First-principles data

When a sheet of beta-GaS in P63/mmc (2 layers) is calculated with HSE06@PBE, the conduction band minimum below the vacuum level is 3.63 eV. We ran PBEsol on a (112̄0)-oriented ordered ZnSe₀.₅Te₀.₅ surface in P3m1 (slab thickness = 8.3 Å) and found that its ionisation energy is 5.51 eV. When Ta3Nb in Fm-3m is calculated with MACE-MPA-0 (machine-learned potential), the GH is 29.08 GPa, the E_VRH is 82.92 GPa, the highest Γ-point phonon frequency of the simulation cell is 171.0 cm-1, the mixing energy relative to Nb and Ta in the Im3̄m structure is -3.564 meV/atom, the ν_VRH is 0.425 and the vL (polycrystal) is 3.940 km s⁻¹. We ran PBE+D4 on a (110) film of indium phosphide (around 8 angstroms thick, outermost phosphorus swapped out for nitrogen) and found that its ionisation energy is 4.79 eV. When Te on the I site in B2 rubidium iodide (1 out of 16) is calculated with PBE, the ΔE_sub is 2.56 eV. When Cd on the Li site in LiNbS₃ in R3̄ (1 out of 6) is calculated with PBEsol, the ΔE_sub is 1.38 eV. We ran r²SCAN on HfTaNbC₃ in I4mm and found that its density of states within about 0.4 eV of the Fermi energy is 0.300 states/eV per atom. When Al substituting for Si (site 1 of 5) in GeSi5N8 in Pm (20% Al) is calculated with PBEsol, the cell parameter a is 7.857 Å, the unit-cell parameter b is 2.960 Å, the unit-cell parameter c is 7.777 Å, the average distance from the impurity site to the 4 nearest atoms is 1.821 Å and the ΔV_atom/V_atom is 3.410 %. We ran r²SCAN on zinc telluride in F4̄3m and found that its εs is 10.5. Experiment gives ZnTe (F-43m) a static permittivity of 10.4 (zincblende). When Se substituting for N (site 2 of 2) in Hf5C2N3 in C2/m (1 in 9) is calculated with PBE, the density of states within about 0.4 eV of the Fermi energy is 0.243 states/eV per atom. We ran PBEsol on a (110) film of aluminum arsenide (thickness ≈ 14 Å) and found that its conduction band minimum below the vacuum level is 4.61 eV. When C on the N site in α-LiH₂N (x_C = 25%) is calculated with r²SCAN (remark: doubtful), the calculated widest DOS gap near the Fermi level EF is 2.083 eV. When a (111) film of cobalt (around 10 angstroms thick, outermost cobalt swapped out for platinum) is calculated with PBEsol, the net magnetic moment μ is 1.10 μB per atom. When 2H-aluminum nitride is calculated with r²SCAN, the elastic stiffness constant C44 is 123.1 GPa, the ν_VRH is 0.239, the vL (polycrystal) is 10.88 km s⁻¹, the transverse wave speed cT in a polycrystalline solid is 6.371 km s⁻¹ and the Debye temperature derived from elastic moduli is 963.4 K. When it is measured, the C44 is 120 GPa (wurtzite, 300 K), the Poisson's ratio is 0.26, the longitudinal speed of sound is 11.27 km/s, the transverse speed of sound is 6.396 km/s (single crystal, average of measured single-crystal elastic constants) and the Debye temperature is 950 K (hexagonal, from elastic constants, from polycrystalline elastic constants). We ran PBEsol on a (001)-oriented B20 cobalt monosilicide surface in P2₁3 (slab thickness = 11.0 Å) and found that its average distance from each atom to its closest neighbor is 2.292 Å, its distance between the top and bottom atomic planes of the slab is 9.481 Å and its min. internuclear distance is 2.268 Å. When the (010) surface of TaWMo in Fmm2 (9.2 Å film) is calculated with PET-OMat-S (machine-learned potential), the γ_surf is 2.80 J/m².